crystal & symmetry & case & functional & remark & result & measured \\
\hline
MoGeSi & Pmn2$_1$ & - & DFT (PBE) & - & unit-cell parameter a 3.410 Å; lattice constant b 6.248 Å; c lattice constant 8.523 Å & - \\
LaNbO4 & I41/a & - & PBE0@PBE & - & calculated band gap E$_g$ 6.9 eV & LaNbO4 (monoclinic fergusonite, C2/c): band gap 4.35 eV (powder, UV-vis diffuse reflectance) \\
Zr$_3$C$_2$N(10$\bar{1}$0) & P$\bar{3}$1m & 9.7 Å film & r2SCAN meta-GGA & - & density of states within about 0.2 eV of the Fermi energy 0.378 states/eV per atom & - \\
Ga$_3$In$_3$Se$_2$Te$_4$ & Cm & 2D slab, 1 layer & PBE+D3(BJ) & doubtful & ionisation energy 5.2 eV & - \\
In$_2$SbBi & R3m & under +0.8% of biaxial strain in the (0001) plane ({111} on the underlying cubic axes) & DFT (PBEsol) & - & calculated highest occupied to lowest unoccupied eigenvalue gap 0.000 eV & - \\
RuHfSr$_2$O$_6$(100) & I4/m & 11.4 Å film & DFT (PBE) & - & specific surface energy 1.1 J/m^2 & - \\
digallium trisulfide (Ga$_2$S$_3$) & Imm2 & (100) face, 7.3 Å film & DFT-LDA & - & EA 4.3 eV & - \\
HfIn$_2$MgO$_6$(11$\bar{2}$0) & P$\bar{3}$m1 & 7.0 Å film & HSE06@PBE & - & calculated band gap E$_g$ 3.4 eV & - \\
Ga8SeS7 & - & sheet & GLLB-SC & - & calculated band gap E$_g$ 4.0 eV & - \\
AlInNSb & P3m1 & - & PBE+D3 & doubtful & Fermi velocity averaged over the Fermi surface 4.017 10⁵ m/s & - \\
InAl2GaAs3Sb & Cm & - & PBE0@PBE & - & calculated band gap E$_g$ 1.9 eV & - \\
rock-salt titanium(III) nitride & Fm$\bar{3}$m & O atom occupying a N lattice site (O$_{\mathrm{N}}$), 1 in 16 & r2SCAN meta-GGA & doubtful & substitutional energy -1.7 eV & - \\
TiMnSe$_3$ & R3m & 2D slab, 3 layers & rev-vdW-DF2 & not the ground state & magnetization M 0.9 μ_B/atom & - \\
NbTi3Si4 & Pmmm & neutral Ti-on-Si antisite (site 1 of 2), 32-atom cell, from the pure elements & PET-OMAD-S (machine-learned potential) & - & ΔE$_f$ 0.2 eV & - \\
CoNi & R-3m & (10-10) surface, 5.6 Å film & DFT (PBEsol) & - & work function Φ 4.8 eV & - \\
Li$_8$S$_3$O & Pm$\bar{3}$m & - & PET-OMat-S+D3(BJ) (machine-learned potential) & - & cell volume per atom 13 Å³/atom & - \\